{"compound": "rock-salt HfN", "space_group": "Fm-3m", "method": "BLYP", "remark": "without LO-TO splitting", "highest Γ-point phonon frequency [cm⁻¹]": 450}
{"compound": "AlGaN₂", "space_group": "P3m1", "method": "GGA-PBE", "harmonic mean of the directional hole effective masses [m0]": 0.653}
{"compound": "Na2KBiF6", "space_group": "Fm-3m", "method": "r2SCAN meta-GGA", "remark": "doubtful: it includes the strain energy of another functional's geometry", "heat of formation [eV atom⁻¹]": -2.52}
{"compound": "δ-LiV₂O₅", "space_group": "Cmcm", "method": "r2SCAN meta-GGA", "remark": "doubtful: it includes the strain energy of another functional's geometry", "heat of formation [eV atom⁻¹]": -2.51}
{"compound": "MgZnSn2O6", "space_group": "R3", "system": "+3.6% biaxial strain in the (0001) plane, other dimensions held", "method": "GGA-PBEsol", "mean NN distance [angstrom]": 2.084, "smallest first-neighbour distance of magnesium [angstrom]": 2.122, "maximum first-shell bond length around magnesium [angstrom]": 2.267}
{"compound": "GaAlAs₂", "space_group": "P3m1", "method": "PBEsol+D3(BJ)", "calculated lowest direct bandgap [eV]": 0.845}
{"compound": "GaSc₆InN₈", "space_group": "C2/m", "method": "DFT-LDA", "average volume per atom [Å³/atom]": 10.9}
{"compound": "Ag₂MnSi", "space_group": "Fm3̄m", "method": "GGA-PBEsol", "heat of formation [eV atom⁻¹]": 0.27}
{"compound": "Co9S8", "space_group": "Fm-3m", "system": "+0.75% biaxial strain in the (110) plane", "method": "DFT-LDA", "average DOS within approximately ±0.4 eV of the Fermi level [states/eV per atom]": 0.424}
{"compound": "hexagonal-diamond Ge", "space_group": "P63/mmc", "system": "at 3 GPa", "method": "HSE06 hybrid DFT", "calculated VBM–CBM gap [eV]": 0.43}
{"compound": "half-Heusler LaPtBi", "space_group": "F-43m", "method": "GGA-PBE", "lattice parameter a [angstrom]": 6.968, "mass density [g/cm3]": 10.66, "mean NN distance [angstrom]": 3.017, "experiment": "a = 6.867 Å"}
{"compound": "In₂BPSb₂", "space_group": "Imm2", "method": "GGA-PBE", "remark": "doubtful", "average DOS within approximately ±0.2 eV of the Fermi level [states/eV per atom]": 0.145}
{"compound": "Ge3Si5", "space_group": "Amm2", "system": "-1% biaxial strain in the (100) plane", "method": "Tersoff (force field)", "strain energy Es [meV per atom]": 2.572, "average in-plane stress (tensile positive) [GPa]": -1.995}
{"compound": "Hf₂ZrSiO₈", "space_group": "P4̄m2", "system": "1.5 GPa", "method": "GGA-PBE", "average volume per atom [Å³/atom]": 10.8}
{"compound": "Zr₂SnPtS₈", "space_group": "C2/c", "method": "GGA-PBE", "mass density [g/cm3]": 4.485, "mean NN distance [angstrom]": 2.481, "lattice parameter a [angstrom]": 12.96, "b-axis length [angstrom]": 7.155, "c-axis length [angstrom]": 12.67, "conventional unit-cell parameter β [deg]": 108.4}
{"compound": "Ti₂CN", "space_group": "R3̄m", "system": "keeping the Hf₂CN lattice", "method": "vdW-DF2", "average DOS within approximately ±0.2 eV of the Fermi level [states/eV per atom]": 0.512, "mean carrier speed at the Fermi energy [10⁵ m/s]": 4.100}
{"compound": "SrC₂N₂Se₂", "space_group": "C2/c", "system": "under uniaxial strain of -1.2% in the [001] direction", "method": "GGA-PBEsol", "average volume per atom [Å³/atom]": 20.0}
{"compound": "Hf₅AlSiC₃", "space_group": "R3m", "method": "GGA-PBEsol", "average DOS within approximately ±0.2 eV of the Fermi level [states/eV per atom]": 0.309}
{"compound": "Hf₃ZrNb₂N₆", "space_group": "P3m1", "system": "-1.2% (0001) biaxial strain", "method": "optB88-vdW", "average DOS within approximately ±0.4 eV of the Fermi level [states/eV per atom]": 0.367}
{"compound": "LiMnO₂ (lithium manganese(III) oxide)", "space_group": "Fddd", "method": "DFT-LDA", "calculated lowest direct bandgap [eV]": 0.484}
{"compound": "ScZnAlO₄", "space_group": "R3m", "system": "-2.4% (0001) biaxial strain", "method": "HSE06 hybrid DFT", "calculated VBM–CBM gap [eV]": 5.10}
{"compound": "Th2S3-type titanium(III) oxide", "method": "TPSS", "remark": "doubtful: the gap is so narrow that the bands may be crossed or inverted", "calculated lowest direct bandgap [eV]": 0.222}
{"compound": "Pb₂SeSO₆", "space_group": "Pm", "system": "-2% (010) biaxial strain", "method": "optB86b-vdW", "calculated lowest direct bandgap [eV]": 3.044}
{"compound": "Mg₂AuAg", "space_group": "Fm3̄m", "method": "DFT-LDA", "lattice parameter a [angstrom]": 6.444, "mass density [g/cm3]": 8.774, "mean NN distance [angstrom]": 2.790}